Computed values

- NiPd$_2$Sb$_6$ (space group P$\bar{3}$1m): SCAN+rVV10 DOS near E$_F$ (about ±0.2 eV) 0.384 states/eV per atom
- 3R delafossite CuYO$_2$, Mo atom occupying a Cu lattice site (Mo$_{Cu}$), 1 in 13: r2SCAN+rVV10 total magnetic moment per cell 5 μB, largest local magnetic moment (spin contribution) 2.463 μB
- AlMn$_3$Nb$_2$(10$\bar{1}$0) surface (space group P6$_3$/mmc), 8.3 Å film: DFT-HSE06 theoretical band-gap energy 0.00 eV
- Mg6MnGa2 (space group P-62m): DFT (LDA) (remark: not the ground state) net magnetization 0.32 μB/atom
- GaAl$_5$Hf$_2$ (space group C222): BEEF-vdW 589 nm reflectivity 56.13 %, real part of the complex refractive index at 589 nm 5.308, imaginary part of the refractive index at 589 nm 2.934, real part of the complex refractive index at 193 nm 0.837, imaginary part of the refractive index at 193 nm 2.783
- CuAuPt$_4$(110) surface (space group P4/mmm), 9.8 Å film: DFT-HSE06 (remark: doubtful: it includes the strain energy of another functional's geometry) surface energy 1.81 J/m^2
- Mn6FeGaN2 (space group Fm-3m), neutral Ga-on-Fe antisite, 40-atom cell, from the pure elements: DFT-PBEsol (remark: doubtful) defect formation enthalpy ΔH$_f$ -1.18 eV
- Al$_9$Pd$_5$Ag (space group R3): TM (remark: doubtful: it includes the strain energy of another functional's geometry) enthalpy of mixing ΔH$_{mix}$ from the P$\bar{3}$m1 end members Ag$_2$Al$_3$ and Pd$_2$Al$_3$ -18.74 meV/atom
- Cu$_2$Pd$_{10}$ReTi$_3$ (space group Pmmm): DFT-PBEsol net magnetization 0.23 μB/atom
- AlAg$_4$La$_5$ (space group P4/mmm), Tl atom occupying an Al lattice site (Tl$_{Al}$), 1 in 4: DFT-PBEsol DOS near E$_F$ (about ±0.4 eV) 1.011 states/eV per atom
- Al$_2$Ni$_3$PdHf$_2$(11$\bar{2}$0) surface (space group P3m1), 4.1 Å film: DFT-HSE06 WF 4.34 eV
- Ca4SnP (space group P4/mmm): DFT (LDA) (remark: doubtful: it includes the strain energy of another functional's geometry) ΔE$_f$ -0.78 eV/atom
- ScGeTe (space group P4/nmm): DFT-HSE06 DOS near E$_F$ (about ±0.2 eV) 0.372 states/eV per atom
- Al$_2$GaScO$_6$(10$\bar{1}$0) surface (space group P$\bar{3}$m1), 5.4 Å film: DFT-r2SCAN valence band maximum below the vacuum level 6.65 eV
- Ti5ZnAl4 (space group P4/mmm), neutral Zn vacancy, 40-atom cell, from the pure elements: OFR2 (remark: doubtful: it includes the strain energy of another functional's geometry) defect formation enthalpy ΔH$_f$ 2.27 eV
- Mn$_2$VTiS$_8$ (space group P$\bar{1}$): rVV10 (remark: doubtful) volume 18.3 Å^3/atom
- Ti3TaCoAl5 (space group P4mm), (110) surface, 7.9 Å film: r2SCAN+rVV10 DOS near E$_F$ (about ±0.2 eV) 0.477 states/eV per atom, largest local magnetic moment (spin contribution) 1.291 μB
- Ag$_5$Zr(110) surface (space group P4/mmm), 6.2 Å film: DFT-PBEsol surface energy 1.29 J/m^2
- Hg$_2$SeS (space group P2$_1$/m): mTASK hole effective mass (harmonic mean over directions) 0.794 m0
- InZn$_7$Ca$_2$ (space group P$\bar{4}$m2): rMGGAC DOS near E$_F$ (about ±0.4 eV) 0.404 states/eV per atom
- InBiSe$_3$(010) surface (space group Pnma), 6.1 Å film: BLYP valence band maximum below the vacuum level 5.08 eV
- CuGe2As3 (space group Imm2), (010) surface, 5.9 Å film: r2SCAN+SOC surface energy 0.68 J/m^2
- Al$_5$Cu$_4$Rh(110) surface (space group P4/m), 4.6 Å film: DFT-r2SCAN DOS near E$_F$ (about ±0.2 eV) 0.449 states/eV per atom
- AgAlS2 (space group R-3m): PET-OMat-S+D3(BJ) (machine-learned potential) volume 19.3 Å^3/atom; vs experiment: AgAlS2 (P3m1): volume 18.14 Å³/atom (diffraction)